Within r2SCAN + SOC, electron carriers in ZrCu₂Se₂S (space group C2/m) (remark: The undoped crystal's own electrons and holes change the coefficient by 10 μV/K or more up to 10¹⁸ per cm³ at 600 K and up to 10¹⁹ at 900 K, and the second set's often at heavier doping and lower temperature too. Those values hang on the gap, and on giving electrons and holes the same relaxation time. r2SCAN usually makes a gap too narrow. HSE06 gives these bands a gap of 1.15 eV) is found to have a maximum PF/τ at room temperature of 7.6 ×10¹⁰ W/(m K² s), a maximum PF/τ at 600 K of 17 ×10¹⁰ W/(m K² s) and a maximum PF/τ at 900 K of 22 ×10¹⁰ W/(m K² s).
C₆H₄Cl₂N₂NiS (space group Pmma) was studied in r2SCAN+rVV10 and HSE06, where its highest LO frequency of the IR-active modes equals 3228 1/cm.
Within r2SCAN and r2SCAN+rVV10, molybdenum diselenide (space group P6̄m2) is found to have a refractive index for light polarized perpendicular to the c axis of 3.808 and a refractive index nc (E ∥ c) of 2.141. Measurements on MoSe2 (2H, P63/mmc) find a refractive index of 4.93 (at 590 nm, Kramers-Kronig reflectivity). Measurements on MoSe2 (layered, uniaxial, P63/mmc) find a refractive index of 4.21 (at 1550 nm, in the basal plane, spectroscopic ellipsometry).
Within r2SCAN+U and HSE06, CrPrTeO₆ (space group P3̄1c) is found to have an electronic dielectric constant of 3.77, an ε_ion of 9.15, a real part of the refractive index of 1.94, a birefringence of 0.121, a reflectivity below the band gap of 0.102 and an electronic polarizability volume of 13.6 Å³ per formula unit.
Electrons in AgBiIn4S8 (space group R3m) was studied in r2SCAN + SOC (remark: The undoped crystal's own electrons and holes change the coefficient by 10 μV/K or more up to 10¹⁹ per cm³ at 600 K and up to 10¹⁹ at 900 K, and the second set's often at heavier doping and lower temperature too. Those values hang on the gap, and on giving electrons and holes the same relaxation time. r2SCAN usually makes a gap too narrow. HSE06 gives these bands a gap of 0.66 eV), where its maximum PF/τ at room temperature equals 2.1 ×10¹⁰ W/(m K² s), its maximum PF/τ at 600 K equals 5.4 ×10¹⁰ W/(m K² s) and its maximum PF/τ at 900 K equals 9.1 ×10¹⁰ W/(m K² s).
Within r2SCAN + SOC, electron carriers in ordered WSe₁.₅S₀.₅ (space group P6̄m2) (remark: The undoped crystal's own electrons and holes change the coefficient by 10 μV/K or more up to 10¹⁸ per cm³ at 600 K and up to 10¹⁹ at 900 K, and the second set's often at heavier doping and lower temperature too. Those values hang on the gap, and on giving electrons and holes the same relaxation time. r2SCAN usually makes a gap too narrow. HSE06 gives these bands a gap of 0.77 eV) is found to have a thermopower S with 1e+18 carriers/cm³ at 600 K of -420 μV/K, a thermopower S with 1e+19 carriers/cm³ at 600 K of -305 μV/K and a thermopower S with 1e+20 carriers/cm³ at 600 K of -115 μV/K.
Sr2ScAlO5 (space group Ima2) (at 600 K) was studied in DFT (r2SCAN), where its median mean free path of heat-carrying phonons equals 1.5 nm, its median phonon group velocity (heat-carrying modes) equals 2.9 km s⁻¹ and its thermal-conductivity-weighted median phonon lifetime equals 0.77 ps.
ZnPrCsTe₃ (space group Cmcm) was studied in r2SCAN+rVV10, where its root-mean-square displacement of cesium atoms along a at 298 K equals 0.144 Å, its rms displacement of Cs along the b axis at 298 K equals 0.146 Å, its u_rms,∥c(Cs, 298 K) equals 0.206 Å, its root-mean-square displacement of praseodymium atoms along a at 298 K equals 0.104 Å, its rms displacement of Pr along the b axis at 298 K equals 0.148 Å and its u_rms,∥c(Pr, 298 K) equals 0.113 Å.
WOF₃ (space group P2₁2₁2₁) (at T = 300 K) was studied in r2SCAN+U, where its lattice contribution to the thermal conductivity equals 2.4 W/m-K, its isotopically pure lattice thermal conductivity equals 2.4 W/m-K, its κ_lat (grain size 100 nm) equals 1.9 W/m-K, its lattice thermal diffusivity equals 0.96 mm²/s, its constant-volume heat capacity equals 2.51 MJ/(m³ K) and its heat-capacity-weighted mean anharmonic linewidth relative to frequency (%) equals 2.5.
Within HSE06 + SOC, ordered BaTe₀.₅Se₁.₅ (space group Immm) is found to have a σa/τ (undoped, 300 K) of 47 ×10¹⁸ per Ω m s, a σa/τ (undoped, 600 K) of 46 ×10¹⁸ per Ω m s, a σa/τ (undoped, 900 K) of 46 ×10¹⁸ per Ω m s, an intrinsic b-axis conductivity normalised by the relaxation time τ at room temperature of 770 ×10¹⁸ per Ω m s, an intrinsic b-axis conductivity normalised by the relaxation time τ at 600 K of 740 ×10¹⁸ per Ω m s and an intrinsic b-axis conductivity normalised by the relaxation time τ at 900 K of 720 ×10¹⁸ per Ω m s.
Within HSE06 + SOC, electron carriers in AlNaSe₂ (space group I4/mcm) is found to have a maximum PF/τ at 900 K with a Seebeck coefficient of at least 100 μV/K in magnitude of 9.2 ×10¹⁰ W/(m K² s).
TiGeTe₆ (space group C2/m) was studied in r2SCAN+rVV10, where its energy above the convex hull equals 0.0 meV per atom, its cohesive energy Ec equals 3.34 eV atom⁻¹, its density ρ equals 6.18 g cm⁻³ and its formation energy with SOC equals -0.336 eV atom⁻¹. Experiment gives TiGeTe6 (monoclinic) a density of 6.39 g/cm³ (single crystal, 113 K, X-ray density).
Ga₄CdP₄S (space group R3m) was studied in DFT (r2SCAN), where its electronic dielectric constant equals 8.62, its ε_ion equals 2.51, its real part of the refractive index equals 2.94, its birefringence equals 0.004, its reflectivity below the band gap equals 0.242 and its electronic polarizability volume equals 36.2 Å³ per formula unit.
Within DFT (r2SCAN), CuNi₃Ca₂ (space group R3̄m) is found to have a critical temperature for superconductivity with Coulomb parameter μ* = 0.10 of 0.00 K and a critical temperature for superconductivity with Coulomb parameter μ* = 0.16 of 0.00 K.
Within r2SCAN + SOC, positive charge carriers (holes) in BaCl₂·H₂O (space group Pnma) is found to have a thermopower S with 1e+18 carriers/cm³ at 600 K of 722 μV/K, a thermopower S with 1e+19 carriers/cm³ at 600 K of 524 μV/K, a thermopower S with 1e+20 carriers/cm³ at 600 K of 329 μV/K and a thermopower S with 1e+21 carriers/cm³ at 600 K of 155 μV/K.
Within DFT (r2SCAN), CuYSe₂ (space group C2/m) (remark: without LO-TO splitting) is found to have an ω_max(Γ) of 209 1/cm.